DFT results

## HfO2:Ca (Pca2₁, 9.38% cation-site substitution, 4.69% of O sites vacant for charge balance), fully relaxed Hf29Ca3O61 supercell, one special quasi-random structure
DFT-HSE06 results
remark: not checked against measurements; the polar phase is strongly distorted; a more distorted form of the stress-free polar phase is lower
a lattice parameter: 5.211 Å
b-axis lattice parameter: 5.076 Å
unit-cell edge c: 5.114 Å

## L10 ZnNi
DFT-r2SCAN results
unit-cell parameter a: 2.691 Å
unit-cell edge length c: 3.193 Å
experiment: a = 2.76, c = 3.22 Å (β1, tetragonal AuCu type)

## zinc blende Al0.75Sc0.25N with Ge on 12.5% of the cation sites and compensating vacancies on 4.17% of the cation sites, stress-free, one quasi-random Al28Sc12Ge6N48 cell
DFT-PBEsol results
remark: not checked against measurements
a lattice parameter: 4.512 Å

## polar orthorhombic (Pca21) ZrO2 with Y on 12.5% of the cation sites and compensating vacancies on 3.12% of the O sites, with the dopants filling adjacent cation planes in turn, normal to the polar phase's c axis, stress-free, Zr28Y4O62 cell
DFT-PBEsol results
remark: the polar phase is strongly distorted
a lattice parameter: 5.218 Å
b-axis lattice parameter: 5.102 Å
unit-cell edge c: 5.129 Å

## HfO2 (polar orthorhombic, No. 29) doped with Mg and Ta on 6.25% and 12.5% of the cation sites respectively, fully relaxed Hf26Ta4Mg2O64 supercell, one special quasi-random structure
DFT (LDA) results
remark: not checked against measurements
a lattice parameter: 5.169 Å
b-axis lattice parameter: 4.951 Å
unit-cell edge c: 4.981 Å

## polar orthorhombic (Pca21) ZrO2 with La on 12.5% of the cation sites, Ti on 6.25% of the cation sites and compensating vacancies on 3.12% of the O sites, stress-free, one quasi-random Zr26La4Ti2O62 cell
DFT-r2SCAN results
remark: not checked against measurements; the polar phase is strongly distorted
a lattice parameter: 5.275 Å
b-axis lattice parameter: 5.163 Å
unit-cell edge c: 5.172 Å

## polar orthorhombic (Pca21) ZrO2 with Mg on 3.12% of the cation sites and compensating vacancies on 1.56% of the O sites, (111) film at -1% biaxial strain, one quasi-random Zr31MgO63 cell
DFT-r2SCAN results
remark: not checked against measurements
a lattice parameter: 5.256 Å
b-axis lattice parameter: 5.058 Å
unit-cell edge c: 5.090 Å

## HfO2 (polar orthorhombic, No. 29) doped with Lu and Ta on 3.12% and 3.12% of the cation sites respectively, fully relaxed Hf30LuTaO64 supercell, one special quasi-random structure
DFT-PBEsol results
remark: not checked against measurements
a lattice parameter: 5.230 Å
b-axis lattice parameter: 5.020 Å
unit-cell edge c: 5.044 Å

## half-Heusler PdMgSb
RPBE results
unit-cell parameter a: 6.409 Å
experiment: a = 6.283 Å (filled zincblende type)

## wurtzite ZnO with Ca on 16.7% of the cation sites, stress-free, one quasi-random Zn40Ca8O48 cell
r2SCAN+rVV10 results
remark: not checked against measurements
a lattice parameter: 3.318 Å
unit-cell edge c: 5.215 Å

## wurtzite Al0.75Sc0.25N with La on 16.7% of the cation sites, stress-free, one quasi-random Al28Sc12La8N48 cell
DFT (LDA) results
remark: not checked against measurements
a lattice parameter: 3.340 Å
unit-cell edge c: 5.136 Å

## polar orthorhombic (Pca21) Hf0.5Zr0.5O2, (011) film at -2% biaxial strain, one quasi-random Hf16Zr16O64 cell
r2SCAN+rVV10 results
remark: not checked against measurements
a lattice parameter: 5.145 Å
b-axis lattice parameter: 5.047 Å
unit-cell edge c: 5.054 Å

## polar orthorhombic (Pca21) ZrO2 with Si on 6.25% of the cation sites and uncompensated vacancies on 1.56% of the O sites, stress-free, one quasi-random Zr30Si2O63 cell
r2SCAN+rVV10 results
remark: not checked against measurements
a lattice parameter: 5.285 Å
b-axis lattice parameter: 5.044 Å
unit-cell edge c: 5.049 Å

## Mo2Hf (space group Fd-3m)
DFT-PBEsol results
unit-cell parameter a: 7.494 Å
experiment: a = 7.55 Å (diffraction)

## wurtzite AlN with Y on 8.33% of the cation sites, (0001) film at -3% biaxial strain, one quasi-random Al44Y4N48 cell
DFT (LDA) results
remark: not checked against measurements
a lattice parameter: 3.055 Å
unit-cell edge c: 5.095 Å

## anatase TiO2 supercell of 8 formula units with 1 Al substituting for Ti and 1 Cl for O, minimum-energy configuration among those examined, symmetry P1, at zero applied stress, ideal anatase axes ordered a ≤ b
r2SCAN+rVV10 results
remark: not checked against measurements
unit cell parameter a: 3.742 Å
unit cell parameter b: 3.907 Å
cell parameter along the c axis: 9.462 Å
V/f.u.: 34.58 Å3
greatest deviation of any interaxial angle from 90°: 0.3 deg